Computed values

At the AM05 level, rhombohedral Cd3Al2Se6 (R3, rhombohedral) (remark: doubtful: it includes the strain energy of another functional's geometry) shows a formation energy of -0.68 eV/atom.
According to HSE06, trigonal BaPbAu2As2 (P-3m1, trigonal) (+0.8% isotropic strain within the (11-20) plane) has a calculated band gap of 0.00 eV.
According to PBEsol+D3(BJ), Na2SrSe2 (P-3m1) (+1% biaxial strain in the (11-20) plane) has an electron effective mass of 0.22 m_e.
According to LDA, C2H6O6 (P21/c) has an electron effective mass of 3.69 m_e.
At the PET-OMat-S (machine-learned potential) level, rhombohedral Ca2Ni3As (R-3m, rhombohedral) shows a shear modulus (Hill average) of 36.57 GPa, a Young's modulus (Hill average) of 95.77 GPa, an elastic constant C11 of 152.7 GPa, an elastic constant C12 of 50.21 GPa, an elastic constant C13 of 55.51 GPa and an elastic constant C33 of 127.5 GPa.
At the r2SCAN level, Pd2Co3Pt2Ni (I-4m2) (+1.5% biaxial strain in the (100) plane) shows a magnetic moment of 1.09 μB/atom.
According to r2SCAN, cubic KZnF3 (Pm-3m, cubic) (in the KPdF3 lattice) has a mean distance to the nearest neighbour of 2.294 Å and a mean distance from the Zn site to its 6 nearest neighbours of 2.119 Å.
At the r2SCAN level, tetragonal VNi2Al (P4/mmm, tetragonal) ((001) in-plane biaxial strain of +2%, no out-of-plane cell relaxation) shows a density of states within about 0.2 eV of the Fermi level of 0.943 states/eV per atom, a mean Fermi velocity of 3.192 10⁵ m/s, an energy relative to the unstrained cell of 11.37 meV/atom and a mean in-plane stress, positive in tension of 7.416 GPa.
According to LDA, monoclinic HfTi2N3 (P21/m, monoclinic) has a volume of 9.9 Å³/atom.
According to HISS, triclinic C10H24Cu2N4O8 (P-1, triclinic) (pressure: 0.5 GPa) (remark: not the ground state) has a magnetic moment of 0.04 μB/atom.
At the OFR2 level, MnCN2 (P-6m2) (on the lattice of FeCN2) shows a density of states within about 0.4 eV of the Fermi level of 0.340 states/eV per atom and a largest spin moment on one atom of 3.969 μB.
According to HSE06, Ti5In3 (Cmmm) has a formation energy of -0.14 eV/atom.
At the SOGGA11 level, TiHf2TaO8 (C222) (remark: not the ground state; doubtful: it includes the strain energy of another functional's geometry) shows a formation energy of -2.93 eV/atom.
According to PBEsol, cubic AuGeSb (F-43m, cubic) (+1% uniaxial strain parallel to [110]) has a density of states within about 0.2 eV of the Fermi level of 0.272 states/eV per atom, a mean Fermi velocity of 7.734 10⁵ m/s, an energy relative to the unstrained cell of 0.212 meV/atom and a uniaxial stress, positive in tension of 0.433 GPa.
According to MS2, hexagonal Ta6GaSi (P-6m2, hexagonal) has a reflectance at 589 nm of 57.17 %, a refractive index at 589 nm of 3.661, an extinction coefficient at 589 nm of 3.531, a refractive index at 193 nm of 1.852 and an extinction coefficient at 193 nm of 2.584.
According to PBEsol, orthorhombic NiMoO4 (Cmcm, orthorhombic) (90° spin spiral) has a largest spin moment on one atom of 1.486 μB and an energy relative to the parallel start of -15.91 meV per Ni atom. Experiment gives NiMoO4 (C2/m) an ordered moment of 1.62 μB (for Ni, 1.5 K, neutron powder diffraction).